DFT-r2SCAN run on tetragonal Ag₂Be₃Te₄ (space group No. 115) finished: formation energy = -0.25 eV/atom
r²SCAN+rVV10 run on orthorhombic RbF·H₂O (space group No. 44) finished: formation energy = -1.78 eV/atom
r²SCAN+U run on monoclinic CaVSiO₅ (space group No. 9) finished: formation energy = -3.06 eV/atom
r²SCAN+rVV10 run on orthorhombic InCrO₃ (space group No. 62) finished: formation energy = -2.17 eV/atom
vdW-DF-cx run on hexagonal RhTeI (space group No. 186) finished: formation energy = -0.29 eV/atom
DFT-HSE06 run on tetragonal CsVF₄ (space group No. 123) finished: formation energy = -3.28 eV/atom
r²SCAN+rVV10 run on tetragonal rubidium calcium chloride (space group No. 123) finished: formation energy = -2.56 eV/atom
DFT-r2SCAN run on hexagonal WIrP (space group No. 189), spin-paired calculation finished: formation energy = -0.31 eV/atom
DFT-r2SCAN run on cubic scandium phosphate (space group No. 216) finished: formation energy = -3.01 eV/atom
DFT-r2SCAN run on monoclinic SrHg(CO₃)₂ (space group No. 14) finished: formation energy = -1.75 eV/atom
r²SCAN+D4 run on rhombohedral Ag₃AsSe₃ (space group No. 161) finished: formation energy = -0.13 eV/atom; vs observed: formation enthalpy = -101.8 kJ/mol (powder, 298 K, EMF with solid electrolyte)
r²SCAN+rVV10 run on orthorhombic Rb₂NiO₃ (space group No. 63) finished: formation energy = -1.19 eV/atom
r²SCAN+rVV10 run on triclinic AgTcF₇ (space group No. 2) finished: formation energy = -1.96 eV/atom
DFT-r2SCAN run on Zn2GaCr3Se8 (space group R-3m) finished: formation energy = -0.81 eV/atom
r²SCAN+rVV10 run on Li2V3F8 (space group F222) finished: formation energy = -3.05 eV/atom
r²SCAN+D4 run on orthorhombic AuS₂I (space group No. 58) finished: formation energy = 0.04 eV/atom
r²SCAN+rVV10 run on T-yttrium niobate finished: formation energy = -3.51 eV/atom
DFT-PBE run on hexagonal LaZnTl (space group No. 186) finished: formation energy = -0.40 eV/atom
DFT-r2SCAN run on cubic YPt₅ (space group No. 216) finished: formation energy = -0.67 eV/atom
DFT-r2SCAN run on cubic Cs₂TlBiBr₆ (space group No. 225) finished: formation energy = -1.38 eV/atom
r²SCAN+U run on cubic zirconium molybdate (space group No. 198) finished: formation energy = -2.43 eV/atom
DFT-r2SCAN run on orthorhombic Li₁₀Ti₃Si₂O₁₅ (space group No. 36) finished: formation energy = -2.77 eV/atom
r²SCAN+U run on monoclinic BaMnO(PO₄) (space group No. 12) finished: formation energy = -2.66 eV/atom
DFT-r2SCAN run on triclinic Li₈O(BO₃)₂ (space group No. 2) finished: formation energy = -2.27 eV/atom